According to r2SCAN+rVV10, Mo₂TaSe₂Te₄ (P3m1) has a lattice constant a of 3.506 Å, a lattice constant c of 21.27 Å, a density of 7.635 g/cm³ and a mean distance to the nearest neighbour of 2.679 Å.
At the SCAN+rVV10 level, AlInB₂P₄ (P3m1) (-4.5% isotropic strain within the (0001) plane) shows a density of states within about 0.2 eV of the Fermi level of 0.238 states/eV per atom, an energy relative to the unstrained cell of 48.50 meV/atom and a mean in-plane stress, positive in tension of -10.46 GPa.
At the MACE-MPA-0 (machine-learned potential) level, AgCoRu₆ (Pm3̄) shows a lowest optical phonon at the zone centre (negative if imaginary) of -89.90 cm⁻¹.
According to r²SCAN, FeMnGe₂ (P4/mmm) (-1.5% isotropic strain within the (100) plane) (remark: doubtful: this method may have relaxed the cell to another structure than the given one) has a volume of 15 Å³ per atom.
At the PET-MAD-S 1.6 (machine-learned potential) level, PdK₂H₃Cl (Amm2) (remark: without LO-TO splitting) shows a highest zone-center phonon frequency of 1997 cm⁻¹.
According to GGA-PBEsol, AgSeO₃ (P2₁/m) has a mean distance from the Se site to its first shell of neighbours of 1.838 Å.
According to rev-vdW-DF2, TaHfC₂ (R3̄m) (-3% isotropic strain within the (101̄0) plane) has a volume of 11 Å³ per atom.
According to DFT-LDA, Bi₂CdSn₂ (I4/mmm) has a volume of 29 Å³ per atom.
At the SevenNet-0 (machine-learned potential) level, CuLuO₃ (Pm3̄m) shows a shear modulus (Hill average) of 84.23 GPa, a Young's modulus (Hill average) of 220.3 GPa, an elastic constant C11 of 354.1 GPa, an elastic constant C12 of 109.3 GPa, an elastic constant C44 of 65.34 GPa and a Poisson's ratio (Hill average) of 0.308.
According to GGA-PBEsol, Na2Se (P63/mmc) has a volume of 22 Å³ per atom. Experiment gives Na2Se (Fm-3m) a volume of 26.31 Å³/atom (diffraction).
According to rSCAN, Ge₂N₂O (Cmc2₁) (+3.38% [100]/[010] shear strain) has a calculated band gap of 3.4 eV.
According to HSE06+D3(BJ), niobium ditelluride (P6̄m2) (uniaxially strained by -1% along [11̄00]) has a density of states within about 0.4 eV of the Fermi level of 0.590 states/eV per atom, an energy relative to the unstrained cell of 0.915 meV/atom and a uniaxial stress, positive in tension of -1.232 GPa.
At the PET-OMat-S (machine-learned potential) level, MoMn₂N (R3̄m) (remark: not the ground state; without LO-TO splitting) shows a highest zone-center phonon frequency of 516 cm⁻¹.
At the GGA-PBEsol level, Mg₄Eu₃Sr (P4/mmm) shows a transverse speed of sound in a polycrystal of 1.942 km/s and an elastic Debye temperature of 202.3 K.
According to r2SCAN+rVV10, Pd₂Se (P6₃/mmc) (remark: doubtful: it includes the strain energy of another functional's geometry) has a formation energy of -0.2 eV per atom.
According to GGA-PBEsol, neptunium disilicide (C2/c) (+3% biaxial strain in (010), no Poisson relaxation) has a density of states within about 0.4 eV of the Fermi level of 1.917 states/eV per atom, a largest spin moment on one atom of 3.410 μB, an energy relative to the unstrained cell of 28.78 meV/atom and a mean in-plane stress, positive in tension of 8.047 GPa.
According to GGA-PBEsol, SnPbAl₂Rb₂ (P4mm) (+6.75% [110]/[001] shear strain) (remark: doubtful) has a density of states within about 0.2 eV of the Fermi level of 0.169 states/eV per atom.
According to HSE06+D3(BJ), C₆H₄Br₂O₂S (Pc) (-2% isotropic strain within the (001) plane) has a calculated smallest direct gap of 4.120 eV and a hole mass (harmonic mean over directions) of 3.994 m_e.
At the MS1 level, IrRuNb₂O₈ (Imm2) shows a formation energy of -1.9 eV per atom.
According to SevenNet-l3i5 (machine-learned potential), Cu₄Ti₃Nb₂ (P3̄m1) has a volume of 15 Å³ per atom.
According to CHGNet 0.3.0+D3(BJ) (machine-learned potential), Cd₂SeTe (P4̄m2) (ε = +3% along [100], all other strain components zero) has a lowest optical phonon at the zone centre (negative if imaginary) of 27.45 cm⁻¹.
At the BEEF-vdW level, NbTa5Mo6 (Immm) (remark: doubtful: it includes the strain energy of another functional's geometry) shows a formation energy of -0.2 eV per atom.
According to SevenNet-0 (machine-learned potential), Zr2PdSi2 (P4/mbm) (remark: without LO-TO splitting) has a highest zone-center phonon frequency of 415 cm⁻¹.
According to GGA-PBEsol, SnCd₂S₂Te (P3̄m1) has a density of states within about 0.2 eV of the Fermi level of 0.154 states/eV per atom.
According to HSE06+D3, CdN₃ (P2₁/c) has a shortest distance from Cd to its first shell of neighbours of 2.342 Å and a longest distance from Cd to its first shell of neighbours of 3.167 Å.
According to TASK, ZnBH5 (C2/c) has a calculated band gap of 3.5 eV.
At the rev-vdW-DF2 level, TlLiIrCl6 (P312) shows a density of states within about 0.2 eV of the Fermi level of 0.647 states/eV per atom.
According to GGA-PBEsol, Ni2GeSi (P4/nmm) (+3% biaxial strain in the (001) plane) has a density of states within about 0.2 eV of the Fermi level of 0.325 states/eV per atom and a mean in-plane stress, positive in tension of 7.033 GPa.
According to r2SCAN+SOC, InZn₂Sb₂ (Fmm2) has a volume of 26 Å³ per atom.
At the GW (G0W0 from r2SCAN) level, a sheet of Ge2SeTe (-1.5% uniaxial strain along a shortest lattice vector) shows a calculated band gap of 0.9 eV.
According to GGA-PBEsol, ZrMgLiNaSe₄ (P2/m) (uniaxially strained by -1% along [100]) has a mean electron effective mass of 0.39 electron masses.
At the DFT-LDA level, Sn2CdO2I2 (C2/m) shows a volume of 23 Å³ per atom.